Simulation summary

NaLiClBr (R3m), ε = -2.25% along [0001], all other strain components zero by GGA-PBE (remark: without LO-TO splitting) → maximum zone-center phonon frequency (no LO-TO splitting) 292 cm⁻¹
NbMoS4, 2D sheet by WC → E_vac − EF 6.1 eV
Pt5B4 (P63/mmc) by GGA-PBEsol → volume per atom 12 Å3/atom
GaAlN2 (P3m1), (0001) plane strained biaxially by +3.6% by MACE-MPA-0+D3(BJ) (machine-learned potential) → strain energy per atom 35.88 meV/atom, average in-plane stress (tensile positive) 13.97 GPa
MnRuP2 (P21/m), -4.5% biaxial strain in the (100) plane by GGA-PBEsol → lattice parameter a 5.657 Å, lattice constant b 2.821 Å, c-axis length 5.757 Å, mass per unit volume 7.880 g/cm³, mean nearest-neighbour (NN) spacing 2.260 Å, shortest Mn nearest-neighbour distance 2.236 Å
In2BAlN4 (Cm) by GGA-PBE (remark: without LO-TO splitting) → maximum zone-center phonon frequency (no LO-TO splitting) 951 cm⁻¹
B32 lithium aluminide, (111) plane strained biaxially by +1% by r²SCAN (remark: without LO-TO splitting) → maximum zone-center phonon frequency (no LO-TO splitting) 367 cm⁻¹
TiS2 (titanium disulfide) (P-3m1) by DFT-LDA → Fermi-surface average of vF 3.562 10⁵ m/s
Pt8In2Te (P4/mmm) by DFT-LDA → near-Fermi-level density of states (DOS, window half-width ≈ 0.4 eV) 0.394 states/eV per atom
Ge2AsP, 2D sheet by HSE (remark: doubtful) → IP 5.8 eV
CaF2 (Fm-3m) by GW (G0W0 from PBEsol) → calculated Eg^dir 10.95 eV; vs expt.: smallest direct gap 11.7 eV (fluorite, single crystal, Γ15-Γ1 interband transition, above exciton peak, reflection spectra)
Sc2CH2 (I-4m2) by PET-OMAD-S (machine-learned potential) (remark: doubtful: the cell is unstable against strain in DFT) → c11 88.22 GPa, c12 37.56 GPa, c13 43.94 GPa, c33 101.0 GPa, c44 -19.46 GPa
zinc-blende indium nitride, (001) plane strained biaxially by -2% by PET-OMat-S (machine-learned potential) (remark: without LO-TO splitting) → maximum zone-center phonon frequency (no LO-TO splitting) 457 cm⁻¹; vs expt.: InN (F-43m): highest zone-centre phonon 457 cm⁻¹ (film, Raman scattering)
CdMg6Se2Te5 (R3m) by DFT-LDA → calculated band gap 1.2 eV
wurtzite boron phosphide, (0001) plane strained biaxially by +2% by PET-OMat-S+D3(BJ) (machine-learned potential) → strain energy per atom 12.71 meV/atom, average in-plane stress (tensile positive) 8.579 GPa
MnFe2Ni3 (Pmmm), (100) plane strained biaxially by +0.75% by GGA-PBEsol → longest Mn–neighbour distance in the first coordination sphere 2.493 Å, strain along the (100) plane normal -0.302 %